Simulation summary

Within r2SCAN, niobium nickel boride (NbNiB2) in Pnma, no. 62 is found to have a density of 7.52 g/cm^3, an energy above the convex hull of competing phases of -34 meV/atom, a cohesive energy of the solid of 6.54 eV/atom and a total DOS at the Fermi energy of 0.23 per eV per atom.
cesium gallium fluoride (Cs2GaF5) in P4/mmm, no. 123 was studied in r2SCAN+rVV10, where its bulk modulus B_0 equals 28 GPa.
Within r2SCAN, V12MnGe3 in Pmmm is found to have a particle elongation (Gibbs–Wulff construction) of 1.03, an equilibrium crystal shape (ECS) flatness of 1, an average surface energy γ_avg of the Wulff particle of 2.43 J/m2, a nanoparticle formation energy (size 5 nm) of -0.063 eV/atom and a Wulff shape sphericity Ψ of 0.97.
Ag1 B1 Hg2 Se4 in I-4, no. 82 was studied in HSE06, where its calculated band gap E_g equals 0.7 eV.
In the lab, Sc2Co (I4/mcm) shows a volume of 19.04 Å³/atom (diffraction). Sc2Co intermetallic in I4/mmm, no. 139 (without spin polarization) was studied in r2SCAN, where its atomic volume equals 19 A^3/atom.
Within vdW-DF3-opt2, I2 Si1 Th2 in P-3m1, no. 164 is found to have an area-normalized exfoliation energy of 15.64 meV/Å^2.
Within r2SCAN, nickel tin sulfide (NiSnS) in P213, no. 198 is found to have a shear modulus G of 65 GPa and a Young's modulus (Y) of 162 GPa.
Cd2 Ge1 Se4 in I-4, no. 82 was studied in HSE06, where its E_f equals -0.6 eV/atom.